trirutile-type MgTa2O6(001) surface, 18.4 Å film | HSE06@PBE | electron affinity (EA): 4.06 eV
ordered K1.5Na0.5TeO4 (space group P-3m1) | r²SCAN+rVV10 | volume per atom: 16.8 Å3/atom
zinc-blende SnC(110) surface (space group F-43m), 5.3 Å film, hydrogen-capped | PBE+D3 | ionisation energy: 4.69 eV
Ni3Cd2Sn2 (space group C2/m), (001) surface, 4.9 Å film | optB88-vdW (remark: doubtful: it includes the strain energy of another functional's geometry) | surface formation energy: 1.06 J/m²
MoSe2, sheet | PBE | theoretical bandgap: 1.46 eV
Th2Ga (space group I4/mcm), neutral thorium-site vacancy, 24-atom cell | r2SCAN | mean radial displacement of the defect's first coordination shell (positive outward): -0.023 Å | maximum displacement of a host atom from its unrelaxed position: 0.366 Å
Cs2TiCl3Br3(11-20) surface (space group R3m), 7.4 Å film | PBEsol | electron affinity (EA): 4.60 eV
Cs6Cl5Br (space group Cmmm) | PBE0 | theoretical max. energy gap near EF: 6.907 eV | theoretical electronic gap between occupied and empty levels: 6.907 eV
In3Al2NAs4 (space group Cm), Pb substituting for Al (site 2 of 2), 1 in 6 | PBEsol | unit-cell edge length a: 7.044 Å | unit-cell parameter b: 4.065 Å | c lattice constant: 16.89 Å | average nearest-neighbor distance at the 4-coordinate dopant site: 2.726 Å | change in cell volume per atom: 2.596 %
ZrTiO4 (space group P2/c) | LDA | theoretical lowest direct band-gap energy E_dir: 2.791 eV; vs experimental value: ZrTiO4 (alloy, Pbcn): band gap 3.65 eV (diffuse reflectance at room temperature)
GaAs(110) surface, 6.0 Å film | PBEsol | ionisation energy: 5.03 eV; vs experimental value: ionisation energy 5.5 eV (zinc blende, single crystal, (110) face, cleaved in UHV)
ordered GaTe0.25S0.25Se0.5 (space group P3m1), iodine atom occupying a sulfur lattice site, 1 in 4 | revPBE+D3 (remark: doubtful) | total magnetic moment per cell: 0.106 Bohr magnetons | largest on-site spin moment: 0.016 Bohr magnetons
MgO2 (space group Pa-3), neutral Mg vacancy, 24-atom cell | r2SCAN | total magnetic moment per cell: 2 Bohr magnetons | largest on-site spin moment: 0.184 Bohr magnetons
2H-SiC(11-20) surface (space group P63mc), 10.8 Å film, hydrogen-capped | HSEsol | ionisation energy: 5.70 eV
tetragonal AgInS2(110) surface, 8.2 Å film | PBEsol+D3(BJ) (remark: doubtful: it includes the strain energy of another functional's geometry) | surface formation energy: 0.66 J/m²
1T-TiSe2, sheet, 2 layers | LDA | density of states N(E) averaged over approximately EF ± 0.2 eV: 0.288 states/eV per atom
anatase TiO2(110) surface, 4.0 Å film | PBE | electron affinity (EA): 4.20 eV; vs experimental value: TiO2 (anatase, I41/amd): electron affinity 4.1 eV (conduction band minimum relative to vacuum)
geikielite (MgTiO3) (space group R-3), (0001) slab, 18.5 Å film | PBE+U (remark: doubtful: it includes the strain energy of another functional's geometry) | surface formation energy: 1.06 J/m²
SnSeS(110) surface (space group Imma), 5.4 Å film | PBE | ionisation energy: 5.71 eV
CoAl6, (001) film, about 13 Å thick, with Cu for the outermost Al | r2SCAN | electron work function: 4.52 eV
SnGe2SiO8 (space group P2) | PBEsol | theoretical bandgap: 2.18 eV
TiVGe2Si2(100) surface (space group C2), 4.2 Å film | PBEsol | surface formation energy: 1.62 J/m²
Ti3CrN4 (space group P4/mmm), neutral chromium-site vacancy, 32-atom cell, from the pure elements | PET-OMat-S (machine-learned potential) | defect formation enthalpy ΔHf: 0.12 eV
NiSb2 (space group Pnnm) | LDA | formation enthalpy: -0.15 eV per atom; vs experimental value: formation enthalpy -74.1 kJ/mol (ε)